Calculated properties

orthorhombic SnWO4
functional: HSEsol
calculated energy gap: 1.98 eV
experimental value: band gap = 1.7 eV (α, approximate)

Li7Nb2O8 [P-1, No. 2]
functional: DFT-r2SCAN
ρ: 3.63 g/cm³
cohesive energy E_c: 5.20 eV/atom

SrSi2 [P63mc, No. 186]
functional: DFT-HSE06
calculated E_g (direct): 0.91 eV
experimental value: SrSi2 (P4132): smallest direct gap = 0.04 eV (polycrystal, interband onset in infrared optical conductivity)

InGe [P-1, No. 2]
functional: DFT-r2SCAN
ρ: 6.11 g/cm³
cohesive energy E_c: 3.12 eV/atom
DOS at the Fermi level: 0.28 per eV per atom

Zn2Ge5(NH2)4S10 [I-4]
functional: DFT-HSE06
calculated E_g (direct): 4.03 eV
ρ: 1.60 g/cm³
decomposition energy (negative if stable): 55 meV per atom

CuSiO3 [Pbca, No. 61]
functional: r2SCAN+U+rVV10
largest atomic magnetic moment: 0.76 Bohr magnetons
saturation magnetic polarisation J_s: 0.00 T
energy by which FM order is favored over the best competing order: -1 meV per magnetic atom

NiPt [R-3m]
functional: DFT-r2SCAN
largest atomic magnetic moment: 1.02 Bohr magnetons
saturation magnetic polarisation J_s: 0.50 T
absolute DOS spin polarization at E_F: 41 %
energy by which FM order is favored over the best competing order: 115 meV per magnetic atom
experimental value: Ni0.5Pt0.5 (alloy, Fm-3m): ordered moment = 0.28 μB (for Ni, magnetic diffuse neutron scattering); NiPt (disordered, Fm-3m): saturation moment per atom = 0.25 μB (disordered, vibrating sample magnetometer)

Ca3TiO5 [Pnma, No. 62]
functional: DFT-r2SCAN
ρ: 3.39 g/cm³
decomposition energy (negative if stable): 104 meV per atom
cohesive energy E_c: 6.04 eV/atom